Computed values

Crystal & Symmetry & Case & expt. & Method & Result \\
\hline
ZnCdAl intermetallic & P4mm, no. 99 & - & - & GGA-PBEsol & density of states within about 0.2 eV of the Fermi level 0.283 states/eV per atom; mean Fermi velocity 10.47 10⁵ m/s \\
tantalum niobium molybdenum carbide (Ta2Nb2MoC5) & R-3m, no. 166 & - & - & r²SCAN & density of states within about 0.2 eV of the Fermi level 0.384 states/eV per atom \\
BaPd2Bi2 intermetallic & P4/mmm, no. 123 & - & - & vdW-DF-cx & density of states within about 0.2 eV of the Fermi level 0.448 states/eV per atom \\
Ti4CN3 & C2/m, no. 12 & -0.8% uniaxial strain along [100] & - & GGA-PBEsol & density of states within about 0.2 eV of the Fermi level 0.361 states/eV per atom; energy relative to the unstrained cell 0.924 meV/atom; uniaxial stress, positive in tension -3.726 GPa \\
palladium ruthenium platinum silicide (Pd3Ru2PtSi3) & Amm2, no. 38 & - & - & WC & density of states within about 0.2 eV of the Fermi level 0.548 states/eV per atom \\
Fe4Co5Ni intermetallic & P4/mmm, no. 123 & - & - & r²SCAN & density of states within about 0.2 eV of the Fermi level 0.515 states/eV per atom; spin polarisation near the Fermi level -47.01 %; largest spin moment on one atom 2.996 μB \\
delta-Pd2Al3 & - & - & - & WC & density of states within about 0.2 eV of the Fermi level 0.233 states/eV per atom \\
Sr2Hg4CdAl intermetallic & R-3m, no. 166 & on the lattice of Sr2Hg4CdIn & - & GGA-PBEsol & density of states within about 0.2 eV of the Fermi level 0.456 states/eV per atom \\
titanium cobalt tin silicide (Ti3Co3SnSi2) & P-62m, no. 189 & on the lattice of Ti3Co3GeSi2 & - & optB86b-vdW & density of states within about 0.2 eV of the Fermi level 0.746 states/eV per atom \\
niobium sulfide (Nb2S5) & I4/mmm, no. 139 & - & - & GGA-PBEsol & density of states within about 0.2 eV of the Fermi level 0.446 states/eV per atom \\
NbWS2Se2 & - & sheet, +1.5% biaxial strain in its plane & - & r2SCAN+rVV10 & density of states within about 0.2 eV of the Fermi level 0.436 states/eV per atom \\
L12 Cu3Ag & - & +1% biaxial strain in the (001) plane & - & r²SCAN & density of states within about 0.2 eV of the Fermi level 0.268 states/eV per atom; energy relative to the unstrained cell 0.780 meV/atom; mean in-plane stress, positive in tension 1.119 GPa \\
magnesium cobalt oxide (MgCo3O4) & Pmm2, no. 25 & at 10 GPa & - & GGA-PBE & density of states within about 0.2 eV of the Fermi level 0.825 states/eV per atom; spin polarisation near the Fermi level -50.05 %; largest spin moment on one atom 2.240 μB \\
L12 Ag3In & - & - & - & GGA-PBE & density of states within about 0.2 eV of the Fermi level 0.307 states/eV per atom; mean Fermi velocity 12.15 10⁵ m/s \\
SnSTe & P2_1/m, no. 11 & +3% biaxial strain in the (010) plane, other dimensions held & - & PBE+D3(BJ) & density of states within about 0.2 eV of the Fermi level 0.236 states/eV per atom; energy relative to the unstrained cell 9.783 meV/atom; mean in-plane stress, positive in tension 1.861 GPa \\
Mo2SbS2 & P2_1/m, no. 11 & -2% biaxial strain in the (001) plane & - & WC & density of states within about 0.2 eV of the Fermi level 0.330 states/eV per atom \\
FeNiZnPb intermetallic & P4mm, no. 99 & - & - & GGA-PBEsol & density of states within about 0.2 eV of the Fermi level 0.850 states/eV per atom; mean Fermi velocity 2.368 10⁵ m/s; spin polarisation near the Fermi level -59.80 %; largest spin moment on one atom 2.594 μB \\
zirconium titanium nitride (ZrTiN2) & P-6m2, no. 187 & - & - & LDA (VWN) & density of states within about 0.2 eV of the Fermi level 0.272 states/eV per atom \\
CuAlO2 & P4/mmm & - & - & r2SCAN+D3(BJ) & density of states within about 0.2 eV of the Fermi level 0.188 states/eV per atom; mean Fermi velocity 1.787 10⁵ m/s \\
NbCo2 intermetallic & Fd-3m, no. 227 & - & - & GGA-PBE & density of states within about 0.2 eV of the Fermi level 1.565 states/eV per atom \\
Ta & Im-3m & -2% biaxial strain in the (001) plane & - & GGA-PBE & density of states within about 0.2 eV of the Fermi level 1.337 states/eV per atom; mean Fermi velocity 5.911 10⁵ m/s; energy relative to the unstrained cell 12.17 meV/atom; mean in-plane stress, positive in tension -5.176 GPa \\
B20 MnSi & P213 & +2.4% uniaxial strain along [110], other dimensions held & unstrained MnSi (P213): ordered moment 0.4 μB (for Mn, roughly, in the limit of 0 K) & DFT-LDA & density of states within about 0.2 eV of the Fermi level 0.681 states/eV per atom; spin polarisation near the Fermi level -40.47 %; largest spin moment on one atom 1.127 μB \\
MnCoB8 & P2/m & - & - & PW91 & density of states within about 0.2 eV of the Fermi level 0.357 states/eV per atom; spin polarisation near the Fermi level -4.65 %; largest spin moment on one atom 0.584 μB \\
AlB2-type NbB2 & - & +1.5% uniaxial strain along [1-100] & - & WC & density of states within about 0.2 eV of the Fermi level 0.338 states/eV per atom; mean Fermi velocity 8.099 10⁵ m/s \\